According to optB88-vdW, Ti4SSeTe6 in P3m1 (remark: doubtful: it includes the strain energy of another functional's geometry) has a ΔE_f of -0.8 eV atom⁻¹.
According to MS2, IrNiSi2 in Pmn21, orthorhombic (+1.5% [100]/[001] shear strain) has a near-Fermi-level density of states (DOS, window half-width ≈ 0.2 eV) of 0.160 states/eV per atom.
At the DFT (PBEsol) level, Au6BSi2 in P-62m, hexagonal shows a near-Fermi-level density of states (DOS, window half-width ≈ 0.2 eV) of 0.280 states/eV per atom.
According to DFT (PBE), Co3PdSi4 in R3, rhombohedral (remark: doubtful: it includes the strain energy of another functional's geometry) has a ΔE_f of -0.4 eV atom⁻¹.
According to DFT (PBE), cubic double perovskite La2MnCoO6 in Fm-3m has a ΔE_f of -2.4 eV atom⁻¹.
Experimentally, ZnGeN2 (Pna21) has a = 5.467, b = 6.446, c = 5.191 Å (powder XRD, on the paper's own axes). At the DFT (PBEsol) level, orthorhombic ZnGeN2 in Pna21 (+1.5% biaxial strain in the (001) plane) shows a lattice parameter along the a axis of 5.541 angstrom, a b-axis length of 6.517 angstrom, a c-axis lattice parameter of 5.157 angstrom, a density ρ of 5.922 g/cm3, a mean nearest-neighbour (NN) spacing of 1.921 angstrom and a minimum first-shell distance around Zn of 2.037 angstrom.
According to DFT (PBEsol), Pt5IrGe2Si in Pm, monoclinic has a near-Fermi-level density of states (DOS, window half-width ≈ 0.2 eV) of 0.434 states/eV per atom.
According to rVV10, SnSi2O6 in C2, monoclinic has an electron effective mass m* of 0.54 m0.